We ran DFT-PBE on In₄NPAs₂ in Cm, no. 8 (-1% (001) biaxial strain) and found that its lattice parameter a is 13.54 Å, its cell parameter along the b axis is 4.086 Å, its unit cell dimension c is 7.232 Å, its volumetric mass density is 5.513 g/cm³, its ⟨d_NN⟩ is 2.403 Å and its shortest bond length from In to its first coordination sphere is 2.192 Å.
We ran SevenNet-0+D3(BJ) (machine-learned potential) on Pb₃Zr₂TiO₉ in Pm, no. 6 and found that its min. optical phonon freq. at Γ (imag. as negative) is -72.66 cm-1.
We ran DFT (LDA) on Sb in P63/mmc (remark: doubtful: it includes the strain energy of another functional's geometry) and found that its energy relative to the R3̄m phase is 242.0 meV/atom.
When PbSnO₃ in P4mm, no. 99 is calculated with DFT-PBEsol (remark: doubtful), the direction-averaged hole mass m_h (harmonic mean) is 1.670 m_0.
We ran DFT-PBE on CdMnTe₂ in I4̄2d, no. 122 (remark: not the ground state) and found that its cell volume per atom is 33.9 Å³ per atom.
We ran PET-OMAD-S+D3(BJ) (machine-learned potential) on SnPtS₄ in P3̄m1, no. 164 (+2.25% (0001) biaxial strain) (remark: doubtful: it relaxed to a cell whose proportions differ from the given one's by over 8%) and found that its cell volume per atom is 18.4 Å³ per atom.
We ran rev-vdW-DF2 on ordered FeSe₀.₅Te₀.₅ in P4mm, no. 99 (-3.6% (001) biaxial strain) and found that its strain perpendicular to the (001) plane is 4.070 %.
We ran DFT-PBEsol on RbGeBr₂I in P4/mmm, no. 123 (4 GPa) and found that its cell volume per atom is 30.8 Å³ per atom.
When Zn2SSe in P-4m2 is calculated with DFT-PBEsol, the Debye temperature Θ_D from the average sound velocity is 307.0 K.
When SnPtSe₄ in P3̄m1, no. 164 is calculated with r²SCAN+rVV10 (remark: doubtful: it includes the strain energy of another functional's geometry), the heat of formation is -0.43 eV/atom.
When PbGeSi₄N₈ in F4̄3m, no. 216 is calculated with revPBE, the calculated lowest direct bandgap is 1.997 eV.
We ran DFT (LDA) on ordered Sn₀.₂₅Ge₁.₇₅Pb in Cm, no. 8 and found that its heat of formation is 0.19 eV/atom.
We ran DFT-PBEsol on La4O4SSe in P2/m (+1.2% biaxial strain in the (001) plane) and found that its longest center-to-vertex distance in the Se coordination polyhedron is 3.104 Å and its strain perpendicular to the (001) plane is -1.067 %.
We ran rev-vdW-DF2 on h-BN (-1% [11̄00] uniaxial strain) and found that its ⟨ε_⊥⟩ is 0.086 %.
When CdSnO₂ in P4/nmm, no. 129 is calculated with rev-vdW-DF2, the heat of formation is -1.06 eV/atom.
When YNi₂B₂C in I4/mmm, no. 139 is calculated with revPBE, the DOS near E_F (about ±0.2 eV) is 0.475 states/eV per atom.
When a sheet of MgAl2H8 (+0.5% biaxial strain in its plane) is calculated with DFT-r2SCAN, the energy difference ΔE with respect to the unstrained lattice is 0.010 meV/atom and the average in-plane stress σ_2D (+ tensile, − compressive) is 0.141 N/m.
When ordered SnS₁.₂₅Se₀.₇₅ in Cm, no. 8 (constrained to the Mo₄S₅Se₃ lattice) is calculated with PBE+D3(BJ), the calculated VBM–CBM gap is 0.00 eV. As measured, unstrained SnS1.25Se0.75 (alloy, P-3m1) has an optical gap of 1.71 eV (300 K, piezoreflectance).
We ran DFT-PBEsol on CaSO₄ in F4̄3m, no. 216 and found that its lattice parameter a is 8.458 Å, its volumetric mass density is 1.494 g/cm³, its ⟨d_NN⟩ is 1.595 Å, its shortest bond length from S to its first coordination sphere is 1.477 Å and its longest center-to-vertex distance in the S coordination polyhedron is 1.477 Å. As measured, CaSO4 (Cmcm) has a density of 3 g/cm³ (298 K).
We ran DFT-PBEsol on Mo₃Mn₃Pt₂ in P6̄m2, no. 187 and found that its heat of formation is -0.10 eV/atom.
We ran r²SCAN+D3(BJ) on Se₃Cl₂ in P2₁/c, no. 14 and found that its conduction-band effective mass is 0.95 m_0.
We ran GW (G0W0@PBE) on GaAlB2N4 in Amm2 (+2% uniaxial strain along [100], other dimensions held) and found that its calculated VBM–CBM gap is 4.43 eV.
We ran PBE+D3 on TlGaSeTe in P6₃mc, no. 186 (remark: doubtful: it includes the strain energy of another functional's geometry) and found that its heat of formation is -0.24 eV/atom.
We ran DFT-PBEsol on ordered Sn₀.₅Si₀.₅O₂ in I4₁md, no. 109 (constrained to the GeSiO₄ lattice) and found that its low-frequency dielectric constant is 12.3.
We ran DFT-PBEsol on Mn₆RuPtC₂ in P4/mmm, no. 123 (remark: doubtful) and found that its calculated VBM–CBM gap is 0.00 eV.
We ran DFT-HSE06 on GeIn2Sb2Te7 in P3m1 (on the lattice of GeBi2Sb2Te7) and found that its calculated VBM–CBM gap is 0.41 eV.
When SrFeNO₂ in P4/mmm, no. 123 (5 GPa) is calculated with DFT-PBEsol, the magnetization M is 0.38 μB/atom.
When K2InBiI6 in Fm-3m is calculated with PET-OMAD-S (machine-learned potential), the heat of formation is -0.93 eV/atom.
When LiI in P63mc (-1.5% biaxial strain in the (0001) plane) is calculated with PBE+D3, the orientationally averaged electronic relative permittivity ε_r,∞ is 3.276, the direction-averaged n(0) is 1.810 and the refractive index difference n_e − n_o is 0.005. Experimentally, unstrained LiI (Fm-3m) has a refractive index of 1.95 (Eu-activated). Experimentally, unstrained LiI (phase not stated) has an electronic permittivity of 3.8 (square of refractive index).
We ran PBE+D3(BJ) on SiSe₂ in Ibam, no. 72 and found that its lattice parameter a is 5.856 Å, its cell parameter along the b axis is 9.464 Å, its unit cell dimension c is 5.838 Å, its volumetric mass density is 3.818 g/cm³, its ⟨d_NN⟩ is 2.297 Å and its minimum Si–neighbor distance d_min is 2.297 Å. Experiment gives SiSe2 (Ibam) a = 5.998, b = 9.669, c = 5.851 Å (diffraction, on the paper's own axes) and a density of 3.65 g/cm³.
When stannite Cu₂CoSnS₄ is calculated with SevenNet-0 (machine-learned potential), the heat of formation is -0.32 eV/atom.
We ran HSE06@PBE on Ge₃N₄ in P31c, no. 159 and found that its calculated VBM–CBM gap is 3.38 eV.